Simulation summary

A 2D form of InSbSTe₂ was studied in rSCAN (remark: doubtful), where its VBM depth below vacuum equals 5.7 eV.
FeCaOS [Cmc2₁] was studied in revTPSS, where its volume equals 17 Å^3/atom. When FeCaOS (P63mc) is measured, the volume is 17.29 Å³/atom (293 K, diffraction).
Within rev-vdW-DF2, MnNi [Amm2] (P = 10 GPa) is found to have a volume of 10 Å^3/atom. In experiments on MnNi (P4/mmm) at ambient pressure, the volume is 11.89 Å³/atom (diffraction).
Within GFN1-xTB (tight binding), Ni₃PdSi₄ [Pm] (uniaxial strain ∥ [001]: +3.6%) (remark: doubtful: it relaxed to a cell whose proportions differ from the given one's by over 8%) is found to have a volume of 15 Å^3/atom.
Within DFT (PBEsol), rock-salt lithium hydride (uniaxial strain ∥ [111]: +0.8%) is found to have a volume of 8 Å^3/atom. In the lab, unstrained LiH (Fm-3m) shows a volume of 8.16 Å³/atom (diffraction).
Mo₃W₂NbC₆ [P3m1] (+4.5% axial strain along [112̄0] at fixed cross-section) was studied in MACE-MPA-0 (machine-learned potential), where its strain energy per atom equals 37.34 meV per atom and its axial stress under uniaxial loading (tensile positive) equals 24.33 GPa.
Within DFT-LDA, tetragonal stannous oxide (initially P4/nmm) is found to have a bulk modulus B of 46 GPa. Experiment gives SnO (P4/nmm) a bulk modulus of 35 GPa.
Ta2Si3C5 [I-4m2] (+1.6% biaxial strain in the (001) plane, other dimensions held) was studied in PET-OMAD-S (machine-learned potential), where its strain energy per atom equals 8.279 meV per atom and its mean in-plane stress (negative in compression) equals 6.768 GPa.
ZrCu [Pm3̄m] (uniaxial strain ∥ [110]: +1.6%) was studied in MACE-MPA-0 (machine-learned potential), where its volume equals 18 Å^3/atom.
Within r²SCAN+rVV10, W₄S₃Se₂Te₃ [Pm] ((001) in-plane biaxial strain of +1.5%) is found to have a strain energy per atom of 6.716 meV per atom and a mean in-plane stress (negative in compression) of 3.092 GPa.
Within DFT (PBEsol), NiPtCoFe [Pm] (uniaxial strain ∥ [100]: -2.25%) is found to have a lattice constant a of 6.837 Å, a unit-cell parameter b of 2.635 Å, a lattice constant c of 8.628 Å, a crystallographic density Dx of 12.87 g/cc, a mean NN distance of 2.469 Å and a smallest first-neighbour distance of cobalt of 2.434 Å.
Within SCAN, CuZrSiAs [P4/nmm] ((001) in-plane biaxial strain of +2%) is found to have a density of states within about 0.2 eV of the Fermi energy of 0.153 states/eV per atom.